K₂PtS₂ [Immm, No. 71] (temperature: 300) was studied in r2SCAN+rVV10, where its maximum directional lattice thermal conductivity at room temperature from the Boltzmann transport equation with r2SCAN equals 8.66 W m⁻¹ K⁻¹, its average lattice thermal conductivity κL at room temperature without isotope scattering (Boltzmann transport equation, r2SCAN) equals 4.36 W m⁻¹ K⁻¹, its Γ_4ph/Γ_total of heat-carrying phonons at room temperature (r2SCAN, BTE) equals 11.6 %, its Λ50 at room temperature (phonon BTE, r2SCAN) equals 18.6 nm, its κph,a (300 K, r2SCAN BTE) equals 8.66 W m⁻¹ K⁻¹ and its BTE-calculated b-direction phonon thermal conductivity κph at room temperature in r2SCAN equals 2.12 W m⁻¹ K⁻¹.

Within r2SCAN+U+rVV10, calcite-type vanadium borate is found to have a ΔHf of -2.64 eV per atom.

Sb2S3 [P21/c] was studied in r2SCAN+rVV10, where its bulk elastic modulus equals 20 GPa. In the lab, Sb2S3 (Pnma) shows a bulk modulus of 26.9 GPa (pressure-volume equation of state).

Within HSE06+D3, 1T-SnSe2 [P-3m1] is found to have an atomic volume of 24.6 Å^3/atom. When SnSe2 (P-3m1) is measured, the volume is 25.64 Å³/atom (diffraction).

Sc₂O₂Se [P6₃/mmc, No. 194] was studied in HSE06, where its highest principal lattice thermal conductivity at room temperature from the Peierls–Boltzmann equation with the HSE06 hybrid functional equals 13.00 W m⁻¹ K⁻¹.

Within r²SCAN, a (010)-oriented Sr₃ZnIn surface [Cmcm, No. 63] is found to have a surface energy of 0.33 J/m².

MoTeSe [P6₃mc, No. 186] was studied in HSE06, with r2SCAN's spin-orbit correction, where its theoretical bandgap of the photodiode absorber equals 1.13 eV.

Bi₂CdMnO₆ [C2/c, No. 15] was studied in r2SCAN+U, where its modulus of elasticity in shear equals 50 GPa and its modulus of elasticity equals 130 GPa.

Within r2SCAN+U, CaCoF₆ [R3̄, No. 148] (temperature: 300, grain: 20) (remark: without scattering by spins) is found to have a phonon thermal conductivity κph in the direction where it is highest, from the Boltzmann equation with r2SCAN+U at room temperature of 2.36 W m⁻¹ K⁻¹, a κl,avg (300 K, isotopically pure, BTE, r²SCAN+U) of 1.82 W m⁻¹ K⁻¹, a lattice thermal conductivity along the a axis at room temperature from the Boltzmann transport equation with r2SCAN+U of 1.55 W m⁻¹ K⁻¹, a lattice thermal conductivity along the b axis at room temperature (BTE, r2SCAN+U) of 1.55 W m⁻¹ K⁻¹ and a lattice thermal conductivity along the c axis at room temperature (BTE, r2SCAN+U) of 2.36 W m⁻¹ K⁻¹.

Within AMSET without the carriers' screening of phonons (r2SCAN's bands fitted to HSE06's, with spin-orbit coupling), ScIn3S6 [I41/amd] (temperature: 900, bands: hse06, carriers: holes, doping: 19) is found to have a S (AMSET, p = 10¹⁹ cm⁻³, T = 900 K) of 485 μV K⁻¹, an AMSET-calculated p-type power factor maximized over carrier concentration at 900 K of 4.1 μW/(cm K²), a peak thermoelectric power factor (PF) for holes along the most favorable axis calculated with AMSET at 900 K of 6.0 μW/(cm K²), an AMSET p-type PF_best/PF_worst at 900 K and the optimal doping for the best axis of 26.2 and a peak p-type ZT at 900 K with an assumed lattice thermal conductivity of 0.34.

sulvanite Cu₃NbTe₄ [P4̄3m, No. 215] was studied in r²SCAN, where its theoretical band gap Eg equals 1.12 eV.

Fe₄CoB₂P [I4/mcm, No. 140] was studied in r²SCAN, where its atomic volume equals 9.4 Å^3/atom.